DFT results

PBEsol run on Si-wadeite (potassium tetrasilicate) finished: cell volume per atom = 12 Å³ per atom [experimental value: volume 12.00 Å³/atom (diffraction)]
PBEsol run on B1 gadolinium monoarsenide finished: cell volume per atom = 24 Å³ per atom [experimental value: volume 25.08 Å³/atom (diffraction)]
HSE06+D3 run on NiAs-type SnPt in P6_3/mmc finished: cell volume per atom = 19 Å³ per atom [experimental value: volume 19.91 Å³/atom (diffraction)]
SCAN run on osmium digermanide in C2/m finished: cell volume per atom = 15 Å³ per atom